Computed values

Compound	Symmetry	Method	Remark	Result	lab value
BaSrTi2O6	Fm-3m, no. 225	DFT-LDA	-	mean electronic relative permittivity 6.570; long-wavelength refractive index (mean over directions) 2.563; birefringence (extraordinary less ordinary index) 0.000	Ba0.5Sr0.5TiO3 (alloy, Pm-3m): electronic permittivity 5.48 (298 K, square of refractive index, film deposited at 50% OMR, refractive index squared); Ba0.5Sr0.5TiO3 (alloy, cubic perovskite, Pm-3m): refractive index 2.19 (at 850 nm, 298 K, average over 800-900 nm, polycrystalline PLD film on quartz, transmittance)
vacancy-ordered double perovskite Rb2SnCl6	-	DFT (PBE)	-	mean electronic relative permittivity 2.897; long-wavelength refractive index (mean over directions) 1.702; birefringence (extraordinary less ordinary index) 0.000	refractive index 1.665 (powder, at 589 nm, grain immersion in white light)
Cu2ICl	P-4m2, no. 115	DFT (PBEsol)	doubtful: differences from other cells or methods may come from unequal k-meshes, smearings or other settings	mean electronic relative permittivity 6.390	-
Ba6N2BiSb	P-6m2, no. 187	r2SCAN meta-GGA	doubtful	mean electronic relative permittivity 9.249; long-wavelength refractive index (mean over directions) 3.041	-
LiNbO3-type ZnSnO3	R3c	DFT (PBEsol)	doubtful	mean electronic relative permittivity 4.901; long-wavelength refractive index (mean over directions) 2.214	-
cubic ZnS	-	DFT (PBE)	-	mean electronic relative permittivity 5.924; long-wavelength refractive index (mean over directions) 2.434; birefringence (extraordinary less ordinary index) 0.000	electronic permittivity 5.13 (cubic), refractive index 2.37 (zincblende, average index); ZnS (wurtzite, P63mc): size of the birefringence 0.004 (single crystal, at 1400 nm)
Ga6PN5	Cm, no. 8	DFT (PBEsol)	doubtful	mean electronic relative permittivity 10.05	-
HfTiO4	I41md	DFT (PBEsol)	-	mean electronic relative permittivity 6.177; long-wavelength refractive index (mean over directions) 2.485; birefringence (extraordinary less ordinary index) 0.170	HfTiO4 (orthorhombic, Pbcn): refractive index 2.08 (film, at 550 nm, as deposited, XPS Hf:Ti 0.48:0.52)
SiGeO4	P1, no. 1	DFT (PBEsol)	-	mean electronic relative permittivity 2.247; long-wavelength refractive index (mean over directions) 1.499	-
LaYAl2O6	R32, no. 155	DFT-LDA	-	mean electronic relative permittivity 4.489; long-wavelength refractive index (mean over directions) 2.119; birefringence (extraordinary less ordinary index) -0.035	-
InAlO3	Imma, no. 74	DFT (PBE)	-	mean electronic relative permittivity 4.458	-
MgZnRh4O8	F-43m, no. 216	DFT (PBE)	doubtful	mean electronic relative permittivity 8.097; long-wavelength refractive index (mean over directions) 2.845	-
cubic SrHfO3	-	DFT (PBEsol)	-	mean electronic relative permittivity 4.431; long-wavelength refractive index (mean over directions) 2.105; birefringence (extraordinary less ordinary index) 0.000	-
In4SeS3	Pm, no. 6	DFT (PBEsol)	-	mean electronic relative permittivity 11.35; long-wavelength refractive index (mean over directions) 3.368	-
Pb2ZrTiO6	R3m, no. 160	DFT (PBEsol)	-	mean electronic relative permittivity 6.916; long-wavelength refractive index (mean over directions) 2.630; birefringence (extraordinary less ordinary index) -0.094	PbZr0.5Ti0.5O3 (alloy, P4mm): refractive index 2.54 (film, ellipsometry at 633 nm); PbZr0.5Ti0.5O3 (perovskite, P4mm): electronic permittivity 5.64 (film, spectroscopic ellipsometry)
vacancy-ordered double perovskite Cs2SnCl6	-	DFT (PBEsol)	-	mean electronic relative permittivity 2.974; long-wavelength refractive index (mean over directions) 1.725; birefringence (extraordinary less ordinary index) 0.000	refractive index 1.672 (cubic, at 589 nm)
BiVO4	P4/nbm, no. 125	DFT (PBEsol)	-	mean electronic relative permittivity 8.028; long-wavelength refractive index (mean over directions) 2.833	BiVO4 (phase not stated): refractive index 2.45 (at 670 nm, mean index)
Lu2SO2	Ima2, no. 46	r2SCAN+D3(BJ)	-	mean electronic relative permittivity 4.870; long-wavelength refractive index (mean over directions) 2.207	-
Mg3SiGe2N3P3	P31m	DFT (PBEsol)	-	mean electronic relative permittivity 7.830; long-wavelength refractive index (mean over directions) 2.798	-
zinc-blende MgSe	F-43m	DFT (PBE)	-	mean electronic relative permittivity 4.645; long-wavelength refractive index (mean over directions) 2.155; birefringence (extraordinary less ordinary index) 0.000	MgSe (rock salt, Fm-3m): electronic permittivity 5.9, refractive index 2.44 (at 589 nm)
MgCdSeS	Cm, no. 8	DFT (PBEsol)	-	mean electronic relative permittivity 5.518; long-wavelength refractive index (mean over directions) 2.349	-
Sc3Ga2N5	R-3m, no. 166	DFT-LDA	-	mean electronic relative permittivity 9.411; long-wavelength refractive index (mean over directions) 3.068	-
hexagonal CsMgCl3	P63/mmc	DFT (PBE)	-	mean electronic relative permittivity 2.628	-
rock-salt NaBr	Fm-3m	DFT (PBEsol)	-	mean electronic relative permittivity 2.942; long-wavelength refractive index (mean over directions) 1.715; birefringence (extraordinary less ordinary index) 0.000	electronic permittivity 2.6, refractive index 1.609 (at 5000 nm)